DFT results

GGA-PBEsol predicts that Ga2AlN3 [R3] has a theoretical largest Eg near the Fermi energy of 2.359 eV and a theoretical E_LUMO − E_HOMO of 2.359 eV. In experiments on Ga2AlN3 (alloy, P63mc), the band gap is 4.09 eV (film, photoluminescence peak).